Crystal  Symmetry  System  lab value  Theory  Remark  Result
Li2AlF5  P4/mmm  -  -  DFT-HSE06  -  calculated min. direct gap 8.161 eV
AlVO4 (aluminum vanadate)  C2/m  -  -  DFT-r2SCAN  -  ΔE_f -2.8 eV/atom
PdPtS2  Pmmm  -  -  DFT-PBEsol  -  ΔE_f -0.4 eV/atom
BaYF5  P4/mmm  -0.75% biaxial strain in the (001) plane  -  r²SCAN+D3(BJ)  -  static ε_r 11
ScRhFeCd  I-4m2  -  -  DFT-r2SCAN  doubtful: it relaxed to a cell whose proportions differ from the given one's by over 8%  N(E) within ~0.4 eV of E_F 0.514 states/eV per atom; spin polarization ratio near the Fermi energy -22.66 %; largest atomic spin magnetic moment 2.892 μB
Cd7STe6  R-3m  -  -  r²SCAN+rVV10+SOC  doubtful  N(E) within ~0.4 eV of E_F 0.329 states/eV per atom
SrNiF6  R-3m  at 8 GPa  -  DFT-HSE06  without LO-TO splitting  highest Γ-point phonon frequency 682 1/cm
ZrMoSe3Te  P3m1  +4.5% shear strain between [1-100] and [0001]  -  LDA (VWN)  -  N(E) within ~0.2 eV of E_F 0.347 states/eV per atom
YAuAgIn  F-43m  -  -  DFT-PBEsol  -  elastic stiffness coefficient c44 45.39 GPa; isotropically averaged Drude plasma energy 5.205 eV; ρ × λ (directional average) 14.40 10⁻¹⁶ Ω m²; Hill-averaged Poisson ratio 0.371; v_L (polycrystal) 3.619 km s⁻¹; polycrystalline shear wave velocity 1.636 km s⁻¹
ZnIn2TiO6  R3  -  -  DFT-r2SCAN  -  unit-cell edge length a 5.313 angstrom; unit-cell edge length c 14.19 angstrom; ρ 6.301 g cm⁻³; average nearest-neighbour interatomic distance 1.968 angstrom; minimum first-shell distance around Zn 1.975 angstrom; maximum first-shell Zn–neighbour separation r_max 1.975 angstrom
BaAg2GeS2Te2  C2  -  -  DFT-PBEsol  -  calculated band-gap energy 0.3 eV
Fr3CsPt2H4  Amm2  +1.5% biaxial strain in the (100) plane  -  DFT-PBEsol  -  strain energy 1.221 meV/atom; mean in-plane stress (negative in compression) 0.500 GPa
GaAlB2Sb4  Cm  -  -  HISS+SOC  -  average volume per atom 23 Å3/atom
GdVO4 (gadolinium vanadate)  P4/nbm  -3% uniaxial strain along [110], other dimensions held  unstrained GdVO4 (I41/a): highest zone-centre phonon 830 cm⁻¹ (Raman)  DFT-r2SCAN  without LO-TO splitting  highest Γ-point phonon frequency 831 1/cm
CuZnInSe3  Cm  -  -  DFT (LDA)  without LO-TO splitting  highest Γ-point phonon frequency 236 1/cm
VIrO4  Cmmm  -  -  r²SCAN+SOC  -  magnetic moment per atom 0.1 μ_B/atom
ScGaAl2N4  Pm  -  -  PET-OMat-S (machine-learned potential)  without LO-TO splitting  highest Γ-point phonon frequency 738 1/cm
Nb4CN3  Pmm2  -  -  DFT-PBEsol  -  Debye characteristic temperature from elastic data 740.7 K
RbSbCl3F  P1  -  -  DFT-PBEsol  without LO-TO splitting  highest Γ-point phonon frequency 460 1/cm
YTiAl  P4/nmm  on the lattice of YHfAl  -  DFT-PBEsol  -  N(E) within ~0.2 eV of E_F 1.428 states/eV per atom; isotropically averaged Drude plasma energy 2.454 eV; ω_p (basal plane) 2.571 eV; free-carrier plasma energy in the c direction 2.203 eV; ρ × λ (directional average) 17.71 10⁻¹⁶ Ω m²; resistivity–mean free path product in the basal plane 17.12 10⁻¹⁶ Ω m²
ZrCuSn  P63mc  +1.5% biaxial strain in the (0001) plane, other dimensions held  -  SCAN  -  N(E) within ~0.2 eV of E_F 0.318 states/eV per atom
Nb2MoRu  Fm-3m  -  -  vdW-DF3-opt1  -  N(E) within ~0.2 eV of E_F 0.567 states/eV per atom; Fermi-surface average of v_F 3.613 10⁵ m/s
Ag2GeTe2O  Cmc21  -  -  DFT-PBEsol  without LO-TO splitting  highest Γ-point phonon frequency 729 1/cm
RbLiTeBr6  P312  -  -  DFT-HSE06  -  ΔE_f -1.1 eV/atom